Computed values

* CsRb₂KH₄ [P4/mmm], biaxially strained by -3% in the (001) plane: DD-RSH-CAM calculated smallest direct gap 4.853 eV
* HgZn₃Se₃Te [Pmm2]: r2SCAN+rVV10 calculated smallest direct gap 0.761 eV
* ZrSn2S5Se [P3m1], +1.6% biaxial strain in the (0001) plane, other dimensions held: sX-LDA calculated smallest direct gap 1.788 eV, energy relative to the unstrained cell 5.771 meV/atom, mean in-plane stress, positive in tension 2.573 GPa
* Rb₄KH₅ [R3̄m]: DSH calculated smallest direct gap 5.864 eV
* SrCuLaSe₃ [P2₁/m]: revPBE0 calculated smallest direct gap 2.224 eV
* InGaAl₃Sb₅ [Imm2]: DD-r2SCANH calculated smallest direct gap 1.339 eV
* alpha-quartz silica: M06-HF calculated smallest direct gap 14.85 eV [experiment: SiO2 (P42/mnm): optical gap = 8.75 eV (single crystal, 290 K, optical absorption threshold)]
* SrYScTe4 [P2/m], +2.4% biaxial strain in the (001) plane, other dimensions held: DD-RSH-CAM calculated smallest direct gap 1.689 eV
* Sr₂AsI [R3̄m], under uniaxial strain of +1.5% in the [11̄00] direction: DD-PBE0+SOC calculated smallest direct gap 2.645 eV
* germanium difluoride [P2₁2₁2₁]: LDA calculated smallest direct gap 4.215 eV
* Ti₂N₂S [P3̄m1]: HSE06 (remark: doubtful) calculated smallest direct gap 1.373 eV
* zinc-blende aluminum nitride, under uniaxial strain of -0.75% in the [111] direction: PBE0 calculated smallest direct gap 6.527 eV [experiment: AlN (F-43m): smallest direct gap = 5.93 eV (film, spectroscopic ellipsometry)]
* LiCuSc₂Se₄ [I4̄2m], applied [100]–[001] shear of +1.8%: r2SCAN0 calculated smallest direct gap 3.507 eV
* In₅PAs₂Sb₂ [Imm2]: SCAN0 calculated smallest direct gap 0.926 eV
* CaIrO3-type magnesium metasilicate, under uniaxial strain of +1% in the [010] direction: HSE06 calculated smallest direct gap 6.926 eV [experiment: unstrained MgSiO3 (enstatite, Pbca): band gap = 8.8 eV (300 K, normal-incidence specular reflectance)]
* ScNaTe₂ [P4̄2₁m], same cell size and shape as ScAgTe₂: PBEsol calculated smallest direct gap 0.532 eV